First-principles data

Compound  Symmetry  Case  Theory  Remark  Result  experiment
ZnCd2SSe2  No. 8  +2% biaxial strain parallel to (100)  revTPSS  -  computed smallest direct gap 0.891 eV  -
VFeSb  F-43m  -  GGA-PBEsol  -  computed band gap 0.3 eV  -
AuAsS  No. 62  -  MACE-MPA-0 (machine-learned potential)  doubtful: it relaxed to a cell whose proportions differ from the given one's by over 8%  lowest optical phonon at the zone centre (negative if imaginary) 19.59 cm⁻¹  -
bismuth niobate (BiNbO4)  No. 65  -  r²SCAN  -  energy of formation -2.2 eV per atom  -
Au-Ni-Sn compound Au2NiSn  No. 225  -  LDA  -  volume 16 Å³ per atom  -
CoAg  P-6m2  -  r²SCAN  -  density of states within about 0.2 eV of the Fermi level 0.481 states/eV per atom; mean Fermi velocity 5.658 10⁵ m/s; spin polarisation near the Fermi level -46.89 %; largest spin moment on one atom 1.999 μB  -
tin zirconium sulfide SnZrS4  -  2D sheet  GGA-PBEsol  doubtful: the gap is so narrow that the bands may be inverted  hole mass (harmonic mean over directions) 0.317 m_e  -
orthorhombic perovskite thulium nickelate  -  -  PBE+U  -  lattice constant a 5.614 Å; lattice constant b 7.379 Å; lattice constant c 5.151 Å  -
scandium aluminum oxide Sc3AlO6  No. 8  -  MACE-MPA-0 (machine-learned potential)  -  lowest optical phonon at the zone centre (negative if imaginary) -59.17 cm⁻¹  -
yttrium scandium nitride YSc2N3  No. 164  -1.6% biaxial strain parallel to (0001)  GGA-PBE  -  volume 12 Å³ per atom  -
iron iridium nickel germanide FeIr3Ni3Ge  No. 99  -  MACE-MPA-0 (machine-learned potential)  not the ground state  elastic constant C44 112.7 GPa  -
Ge3SiO8  No. 148  -2.4% biaxial strain parallel to (0001)  GGA-PBEsol  -  lattice constant a 6.367 Å; lattice constant c 8.285 Å; density 6.405 g/cm³; mean distance to the nearest neighbour 1.814 Å; shortest distance from Ge to its first shell of neighbours 1.844 Å; longest distance from Ge to its first shell of neighbours 1.957 Å  -
lanthanum praseodymium zinc silicide LaPrZn6Si4  No. 191  -1.2% biaxial strain parallel to (0001)  GGA-PBEsol  -  spin polarisation near the Fermi level 47.56 %; largest spin moment on one atom 2.060 μB; mean in-plane stress, positive in tension -1.308 GPa  -
hafnium nitride (HfN)  No. 194  -  PET-MAD-S 1.6 (machine-learned potential)  -  volume 12 Å³ per atom  HfN (Fm-3m): volume = 11.53 Å³/atom (diffraction)
monoclinic Cr3Se4  -  uniaxial strain ∥ [010]: +2%, transverse dimensions constant  MACE-MPA-0 (machine-learned potential)  -  energy relative to the unstrained cell 2.645 meV/atom; uniaxial stress, positive in tension 2.049 GPa  -
CrOI  -  sheet  PBE+U  not the ground state; without LO-TO splitting  top optical phonon 557 cm⁻¹  -
tantalum (Ta)  No. 225  -  revPBE  -  density of states within about 0.2 eV of the Fermi level 1.196 states/eV per atom; mean Fermi velocity 5.599 10⁵ m/s  -
Co-Au-Al compound CoAuAl6  No. 187  -  GGA-PBEsol  -  volume 16 Å³ per atom  -
HfSiC2  No. 115  -  GGA-PBE  -  density 7.236 g/cm³; mean distance to the nearest neighbour 2.005 Å; lattice constant a 3.312 Å; lattice constant c 4.824 Å; mean distance from the Hf site to its 4 nearest neighbours 2.149 Å  -
manganese iridium cobalt germanide Mn2IrCoGe2  No. 187  -2% biaxial strain parallel to (0001)  GGA-PBEsol  -  lattice constant a 4.065 Å; lattice constant c 5.242 Å; density 11.21 g/cm³; mean distance to the nearest neighbour 2.396 Å; shortest distance from Mn to its first shell of neighbours 2.494 Å; longest distance from Mn to its first shell of neighbours 2.749 Å  -
L11 CuNi  No. 166  -2% biaxial strain parallel to (0001)  GGA-PBEsol  -  strain normal to the (0001) plane 1.304 %  -
PtTe  R-3m  -  GGA-PBEsol  -  lattice constant a 3.957 Å; lattice constant c 19.89 Å; density 11.92 g/cm³; mean distance to the nearest neighbour 2.596 Å; shortest distance from Pt to another atom 2.596 Å  a = 3.953, c = 19.794 Å (single crystal, 200 K, single-crystal X-ray diffraction)
WN  P63mc  -  PW91  -  density of states within about 0.2 eV of the Fermi level 0.671 states/eV per atom; mean Fermi velocity 3.992 10⁵ m/s  -
Al4Se3S  No. 156  +2.4% biaxial strain parallel to (0001)  r2SCAN+D3(BJ)  -  mean electron mass 0.46 electron masses  -
MgSiV2O8  Amm2  -  HSE03  -  computed smallest direct gap 2.037 eV  -
LuIn2Al  P4/mmm  on the lattice of LuIn2Ga  GGA-PBEsol  -  elastic constant C44 36.22 GPa; Poisson's ratio (Hill average) 0.276; longitudinal speed of sound in a polycrystal 3.763 km/s; transverse speed of sound in a polycrystal 2.094 km/s; elastic Debye temperature 250.0 K  -
sodium aluminum silicide NaAlSi  No. 129  +1.5% [001] uniaxial strain  GGA-PBEsol  -  lattice constant a 4.094 Å; lattice constant c 7.408 Å; density 2.088 g/cm³; mean distance to the nearest neighbour 2.746 Å; shortest distance from Na to its first shell of neighbours 3.113 Å; longest distance from Na to its first shell of neighbours 3.537 Å  unstrained NaAlSi (P4/nmm): a = 4.135, c = 7.379 Å (diffraction)
ZrMoN2  P3m1  +3.38% shear strain between [0001] and [1-100]  r²SCAN  -  density of states within about 0.4 eV of the Fermi level 0.410 states/eV per atom; energy relative to the unstrained cell 8.302 meV/atom; shear stress 6.890 GPa  -
Pb2SeTe  No. 123  under 1.5 GPa  HSE  -  computed band gap 0.4 eV  PbSe0.5Te0.5 (alloy, Fm-3m) at ambient pressure: band gap = 0.3 eV (300 K, optical gap)
magnesium cadmium zinc sulfide MgCd2Zn2S5  No. 160  -  PET-OMat-S (machine-learned potential)  without LO-TO splitting  top optical phonon 372 cm⁻¹  -
CaBe2As2  P-3m1  -  GGA-PBEsol  -  volume 17 Å³ per atom  -
LaPtInSi2  Pmm2  +1% uniaxial strain along [100]  PET-OMat-S (machine-learned potential)  -  energy relative to the unstrained cell 0.615 meV/atom; uniaxial stress, positive in tension 0.932 GPa  -